Compound & Space group & System & Method & Remark & Result & lab value \\
\hline
monoclinic CsCuFeF₆ & #15 & - & PBE+U & - & largest spin moment on one atom 4.390 μB & - \\
orthorhombic Ag₅AuIn₂ & #21 & -0.8% axial strain in the [010] direction & DFT-PBEsol & - & volume 17.7 Å³/atom & - \\
MoSTe & - & sheet & HSE06@PBE & - & calculated smallest direct gap 2.032 eV & - \\
Pb7Bi4Se13 & C2/m & -1% uniaxial strain along [100] & DFT (LDA) & - & calculated band gap 0.33 eV & unstrained Pb7Bi4Se13 (C2/m): optical gap 0.23 eV (at an unstated temperature, by diffuse reflectance) \\
orthorhombic TiWO₄ & #65 & lattice parameters set to TiVO₄ values & DFT-PBE & - & density of states within about 0.2 eV of the Fermi level 0.618 states/eV per atom & - \\
orthorhombic ZrTiO₄ & #65 & -1.6% (100) biaxial strain & rigid-ion Morse (force field) & - & volume 11.4 Å³/atom & - \\
A15 Nb₃Au & - & - & DFT-PBEsol & - & density of states within about 0.2 eV of the Fermi level 1.459 states/eV per atom & - \\
Hf2ZrSiO8 & I-4m2 & - & LAK & doubtful: it includes the strain energy of another functional's geometry & formation energy -3.51 eV/atom & - \\